formula & symmetry & system & method & result & experiment \\
\hline
CoNi₆Pd₂ & C2/m, no. 12 & - & SevenNet-0 (machine-learned potential) & atomic volume 12 Å^3/atom & - \\
CGe₃Pb₆ & R3m, no. 160 & - & DFT-PBEsol & enthalpy of formation 0.6 eV per atom & - \\
AgF₃K₂ & P3̄m1, no. 164 & - & WC & bulk modulus 44 GPa & - \\
BaCrF₆ & Fm3̄m, no. 225 & - & MACE-MPA-0 (machine-learned potential) & softest optical mode frequency at q = 0 (negative if unstable) 67.43 cm⁻¹ & - \\
Ga6As3P2Sb & Cm & - & DFT (r2SCAN) & E_onset (α = 10 μm⁻¹) 1.710 eV; R at 589 nm 42.06 %; index of refraction at 589 nm 4.378; 589 nm extinction coefficient 1.141; index of refraction at 193 nm 1.216; 193 nm extinction coefficient 2.591 & - \\
cubic palladium diselenide & - & - & MACE-MPA-0 (machine-learned potential) & atomic volume 20 Å^3/atom & PdSe2 (Pbca): volume 21.20 Å³/atom (diffraction) \\
ordered NbAs₀.₅P₀.₅ & Cm, no. 8 & uniaxial [001] strain of +3% & SevenNet-0 (machine-learned potential) & atomic volume 17 Å^3/atom & - \\
As₃Ga₂In₄N₃ & P3m1, no. 156 & +2.25% (0001) biaxial strain, out-of-plane dimension fixed & PET-OMat-S (machine-learned potential) & strain energy per atom 9.020 meV atom⁻¹; avg. in-plane stress (+ = tension) 2.970 GPa & - \\